According to HSE06@PBE, SrCdF4 (space group P4/mmm) has a calculated direct gap Eg,dir of 6.356 eV. According to DFT (PBE), zinc-blende GaSb (space group F-43m) has an atomic volume of 30 A^3/atom. According to r2SCAN+rVV10, HfSnSe2Te2 (space group Pm) has an atomic volume of 30 A^3/atom. As measured, unstrained TiN (Fm-3m) has a volume of 9.51 Å³/atom (diffraction). According to DFT (PBEsol), rock-salt TiN (space group Fm-3m) (-1.5% uniaxial strain along [001]) has an atomic volume of 9 A^3/atom. According to PET-OMat-S (machine-learned potential), rock-salt tin antimonide has a B0 of 48 GPa. As measured, Mg3P2O8 (P21/c) has a = 10.215, b = 4.739, c = 5.907 Å (chopinite (Mg-sarcopside), Mg3(PO4)2-II, 298 K, P21/a setting, powder XRD, on the paper's own axes) and a density of 2.74 g/cm³ (monoclinic). According to DFT (PBE), farringtonite Mg3P2O8 has a lattice constant a of 5.116 angstrom, a b-axis lattice constant of 8.321 angstrom, a unit-cell edge length c of 8.941 angstrom, a calculated density of 2.661 g/cm³, an average distance from each atom to its closest neighbor of 1.655 angstrom and a conventional unit cell angle β of 120.5 °. At the PET-OMat-S (machine-learned potential) level, Mn2Fe3 (space group #69) shows an arithmetic mean of the Voigt and Reuss shear moduli of 73.37 GPa and a VRH Young's modulus of 189.5 GPa. At the vdW-DF2 level, CrFeCl4 (space group #8) shows a heat of formation of -1.3 eV per atom. According to PBE+D3, Ge5Sn3 (space group P3m1) has an average DOS within approximately ±0.2 eV of the Fermi level of 0.064 states/eV per atom. At the PET-OMAD-S+D3(BJ) (machine-learned potential) level, Cd3SSeTe (space group #9) shows an arithmetic mean of the Voigt and Reuss shear moduli of 14.22 GPa, a VRH Young's modulus of 39.24 GPa, a maximum zone-centre vibrational frequency of the computational cell of 281.1 1/cm and a ΔE relative to the Cm ordered structure (71% unlike pairs) of -0.693 meV/atom. At the GLLB-SC level, CaAl2HfO6 (space group #155) shows a calculated direct gap Eg,dir of 6.655 eV. According to DFT (PBEsol), KMn2As2 (space group I4/mmm) (remark: not the ground state) has an average DOS within approximately ±0.2 eV of the Fermi level of 0.659 states/eV per atom, a spin polarization around the Fermi energy of -56.83 % and a largest local magnetic moment (spin contribution) of 1.993 μB.